Sc₅SiTe₄ (I4/m), +4.5% biaxial strain in the (001) plane, other dimensions held; PET-OMAD-S (machine-learned potential); strain energy: 44.30 meV atom⁻¹; average in-plane normal stress (+ tensile, − compressive): 5.746 GPa
Sc₆S₂Se₂Te₅ (C2/m); MS-PBEl; calculated band gap E_g: 0.75 eV
Pb₂SrCaS₄ (P2/m); HSE06; ΔE_f: -1.40 eV/atom
TiZrO4 (C2/m), -3% uniaxial strain along [001]; r2SCAN; calculated direct gap E_g,dir: 3.662 eV [experiment: unstrained TiZrO4 (alloy, Pbcn): band gap 3.65 eV (diffuse reflectance at room temperature)]
YBiO₂Se (Cmcm), -1.2% biaxial strain in the (100) plane; r2SCAN; V/N: 17.7 Å3/atom
La3Ag2NiGa2Sn (Amm2); PBEsol; V/N: 22.3 Å3/atom
N (R3̄c); evGW0@r2SCAN; calculated band gap E_g: 14.22 eV [experiment: N2 (Pa-3): optical gap 8.5 eV (film, 6 K, VUV absorption)]
Zr₈Cr (I4/mmm); r2SCAN; calculated density: 6.622 g/cm^3; mean distance to the closest neighbouring atom: 2.926 angstrom; unit-cell edge length a: 10.87 angstrom; c: 3.316 angstrom; mean first-shell distance at the Zr site: 3.191 angstrom
Ti3Mo4 (I4/mmm), +0.8% biaxial strain in the (001) plane; r2SCAN; average DOS within approximately ±0.2 eV of the Fermi level: 1.012 states/eV per atom; strain energy: 2.280 meV atom⁻¹; average in-plane normal stress (+ tensile, − compressive): 2.815 GPa
BaMg₂LaMn (P4/mmm); SevenNet-l3i5 (machine-learned potential) (remark: without LO-TO splitting); maximum zone-center phonon frequency (no LO-TO splitting): 225 1/cm
Sn₅Se₃Te₂ (R3̄m); PBEsol; V/N: 28.1 Å3/atom
CuAu-type CuInS₂, -0.5% uniaxial strain along [110]; rMS-RPBEl; V/N: 21.7 Å3/atom [experiment: unstrained CuInS2 (I-42d): volume 21.20 Å³/atom (diffraction)]
V₃Mn₂ReCo₃Pt₃ (P1̄), +0.75% biaxial strain in the (100) plane; PBEsol (remark: doubtful); V/N: 12.6 Å3/atom
HfMo₂S₈ (P3̄m1); rev-vdW-DF2; hole eff. mass (directional harmonic avg.): 0.665 m0
PbCdSnS₃ (P3m1); PBEsol; elastic-constant Debye temperature T_D: 238.4 K
ThCu₂Sb₂ (P3̄m1), +2.25% biaxial strain in the (0001) plane; SevenNet-l3i5 (machine-learned potential); V/N: 24.5 Å3/atom